First-principles data

AgInSSe (Pm) | r2SCAN | density of states within about 0.4 eV of the Fermi energy 0.064 states/eV per atom | Γ-point frequency of the computational cell's topmost phonon branch 344.8 cm-1 | ΔH_mix relative to AgInS2 (Pmn21) and AgInSe2 (Pmn21) 2.771 meV per atom
C2F4InLu3 (Cm) | optB88-vdW | CBM effective mass 0.48 mₑ
Al2AsBi2In (P3m1) | MS1 | enthalpy of formation -0.06 eV/atom
ordered Mg0.25Zn0.75Te (Pm) | PBEsol | lowest optical-branch frequency at the BZ center (negative for an imaginary mode) 37.09 cm-1
ordered Cd0.6Mg0.4Se (R3m) | PET-OMat-S+D3(BJ) (machine-learned potential) | volume 27.6 Å3/atom
zinc cyanamide (I-42d) | HSE06 | unit cell dimension a 8.950 Å | cell length c 5.367 Å | crystallographic density Dx 3.257 g cm⁻³ | mean nearest-neighbor separation 1.413 Å | shortest Zn–neighbor distance in the first coordination shell 1.995 Å | longest Zn–X distance (X = first-shell neighbor) 2.043 Å; vs experimental value: a = 8.805, c = 5.433 Å (single crystal, 293 K, single-crystal X-ray diffraction)
CaKSb (P6_3/mmc), on the lattice of KSrSb | PBE0-1/3 | calculated direct gap Eg,dir 1.842 eV
AgPt3Sb4Yb4 (P-43m) | LAK (remark: doubtful) | density of states within about 0.4 eV of the Fermi energy 0.508 states/eV per atom